Simulation summary

Compound & Space group & System & expt. & Theory & Remark & Theoretical energy gap [eV] \\
\hline
ordered Ba0.5Ca0.5AgAs & No. 164 & +1.5% uniaxial strain parallel to [11-20] & - & GW (G0W0 from HSE06) & - & 0.42 \\
Fr2AsOF5 & I4mm & -2.4% uniaxial strain along [110] & - & HISS & - & 6.12 \\
Ta3WSi2C6 & P3m1 & - & - & HSE06 & - & 0.00 \\
Hf4 Ni1 P1 & No. 124 & - & - & r2SCAN & - & 0.00 \\
As1 Sb2 Te1 & No. 166 & - & - & r2SCAN+SOC & - & 0.00 \\
Au1 Rh5 & No. 123 & - & - & PBEsol & - & 0.00 \\
CsRhSe2 & R-3m & - & - & HSE06 & - & 1.76 \\
fluorite-type AuIn2 & - & - & band gap = 0 eV (a metal, no gap) & SCAN+rVV10 & - & 0.00 \\
Cs2 Ge1 Mg1 & No. 63 & - & - & B3LYP & - & 0.94 \\
N2 Sc3 Ti1 & No. 194 & at 6 GPa & - & HSE06 & - & 0.00 \\
Al1 Ga4 In1 N6 & No. 65 & - & - & rev-vdW-DF2 & - & 0.00 \\
α-CaF2 & - & - & band gap = 12.0 eV (fluorite) & r2SCAN & - & 8.03 \\
TlMgSbBr6 & P312 & at 1 GPa & - & DD-RSH-CAM & - & 3.92 \\
Pb4 Se3 Sn1 Te2 & No. 107 & (001)-plane biaxial strain: +2%, cell clamped out of plane & - & HSE06 & - & 0.81 \\
Mn2 Nb1 Te6 & No. 12 & (010) biaxial strain, ε = -1.6% & - & HSE06 & - & 0.00 \\
ordered Hg0.125Cd0.375Zn0.5Te & No. 160 & - & - & HSE06 & - & 1.37 \\
Cd2 Sn1 Te5 Zn2 & No. 8 & - & - & r2SCAN & doubtful: this method may have relaxed the cell to another structure than the given one & 1.17 \\
monoclinic AgCNS & - & +6.75% [100]/[010] shear strain & AgCNS (C2/c): band gap = 3.4 eV (powder, nanostructure, diffuse reflectance) & CAM-B3LYP & - & 6.50 \\
C6H8O5 & No. 13 & - & - & RS-DDH & - & 5.61 \\
ordered Ba2Sn0.75Ge0.25P2 & No. 1 & - & - & optB88-vdW & - & 0.53 \\
TaTiSi4 & P2/c & +1.5% biaxial strain in the (100) plane & - & HSE06 & - & 0.00 \\
Cl6 Mg2 Pb1 & No. 162 & +3.38% [1-100]/[11-20] shear strain & - & HSE06 & - & 5.22 \\
Co1 Ni4 Pt3 & No. 44 & (100) biaxial strain, ε = +1% & - & HISS & - & 0.00 \\
C6Cl6 & P21/c & - & - & DD-PBE0 & - & 5.77 \\